Computed values

* tetragonal Rh5Au4 (No. 139): LDA (remark: doubtful: it includes the strain energy of another functional's geometry) formation enthalpy 0.22 eV/atom
* tetragonal Zr2TiGa (No. 123): r²SCAN+D3(BJ)-ATM formation enthalpy -0.34 eV/atom
* Li5InO4 (P2/m): PBEsol formation enthalpy -1.83 eV/atom
* trigonal CsCaLaCl6 (No. 149): LDA (remark: doubtful: it relaxed to a cell whose proportions differ from the given one's by over 8%) formation enthalpy -2.51 eV/atom
* tetragonal CsZnTlH4 (No. 107): HSE06 formation enthalpy 0.06 eV/atom
* orthorhombic InB2As2Sb (No. 44): r2SCAN formation enthalpy 0.15 eV/atom
* rhombohedral ordered Cd0.6Hg0.4S (No. 160): TPSS (remark: doubtful: it includes the strain energy of another functional's geometry) formation enthalpy -0.40 eV/atom
* monoclinic PbZn5S4Te2 (No. 8): r2SCAN formation enthalpy -0.69 eV/atom
* orthorhombic Li2InCl3 (No. 71): optB86b-vdW formation enthalpy -1.64 eV/atom
* HfCrPt4 (Pmmm): HSE06 (remark: not the ground state; doubtful) formation enthalpy -0.70 eV/atom
* tetragonal BaMgGeSe4 (No. 125): LDA (remark: doubtful: it includes the strain energy of another functional's geometry) formation enthalpy -1.08 eV/atom
* rhombohedral PbZn3Se2Te2 (No. 160): PET-OMat-S (machine-learned potential) formation enthalpy -0.46 eV/atom
* tetragonal NiB (nickel monoboride) (No. 141): TPSS formation enthalpy -0.26 eV/atom; vs experiment: NiB (Cmcm): formation enthalpy = -0.2384 eV/atom (quoted from thermochemical reference data)
* tetragonal ordered Pd2Si0.75Ge0.25 (No. 107): HSE06 formation enthalpy -0.76 eV/atom
* orthorhombic Ti2CSi (No. 26): PBEsol formation enthalpy -0.57 eV/atom
* tetragonal Pt4Zn6LiAu (No. 139): r2SCAN formation enthalpy -0.54 eV/atom